Compound  Symmetry  Case  measured  Theory  Volume [Å³ per atom]
UPd2Si2  I4/mmm  +1.2% biaxial strain parallel to (001)  unstrained UPd2Si2 (I4/mmm): volume = 17.67 Å³/atom (diffraction)  GGA-PBEsol  17